Simulation summary

Suzuki-type Li₆MgCl₈ (Fm3̄m, #225), neutral Cl vacancy (6-fold site), 30-atom cell, chemical potentials of the pure elements; DFT-PBEsol; formation energy 4.63 eV
monoclinic molybdenum tungsten sulfide (MoW₂S₆) (Cm, #8); r2SCAN+D3(BJ); lattice constant a 5.494 Å; lattice constant b 9.517 Å; lattice constant c 6.432 Å; density 6.758 g/cm³; mean distance to the nearest neighbour 2.402 Å; β of the conventional cell 106.5 °
trigonal Co-Ag-Al compound CoAgAl (P3m1, #156), (112̄0) slab, 5.6 Å slab; DFT-PBEsol; magnetic moment 0.46 μB/atom
Hf3Zr2S10 (C2/m), sheet, 1 layer; r2SCAN+D3(BJ); cleavage energy 0.33 J/m2
L10 NiFe (P4/mmm, #123), (110) slab, 10.5 Å slab; DFT-PBEsol; magnetic moment 1.66 μB/atom
monoclinic MgSiO₃ (magnesium metasilicate) (C2/m, #12), (100) slab, 5.2 Å slab; HSE06@PBE; theoretical band gap 4.57 eV [lab value: bulk MgSiO3 (enstatite, Pbca): band gap 8.8 eV (300 K, normal-incidence specular reflectance)]
orthorhombic ordered Ge₀.₅Si₀.₅O₂ (C222₁, #20), (110) slab, 15.0 Å slab; DFT-PBEsol; mean distance to the nearest neighbour 1.658 Å; distance between the film's outermost nuclei 13.81 Å; shortest distance between two atoms 1.613 Å
tetragonal ordered PbS₀.₂₅Se₀.₇₅ (P4/mmm, #123), (110) slab, 15.1 Å slab; r2SCAN+rVV10; electron affinity 3.65 eV
rhombohedral ordered Hf₀.₈Ti₀.₂N (R3̄m, #166), N-site C (site 3 of 3), 6.67% C substitution; DFT (LDA); density of states within about 0.4 eV of the Fermi level 0.321 states/eV per atom
high quartz (silicon(IV) oxide); DFT-PBE; volume 14.0 Å³/atom [lab value: volume 13.23 Å³/atom (diffraction)]
MgZn2O3 (R3), Cu substituting for Zn (site 2 of 2), 1 in 8; DFT-PBE; net spin moment of the cell 1 μB; largest spin moment on one atom 0.587 μB
orthorhombic ordered Hf₀.₅Zr₀.₅GeSi (F222, #22); DFT-PBEsol; lattice constant a 5.105 Å; lattice constant b 8.711 Å; lattice constant c 9.005 Å; density 7.815 g/cm³; mean distance to the nearest neighbour 2.671 Å; mean distance from Zr to its 10 nearest neighbours 2.838 Å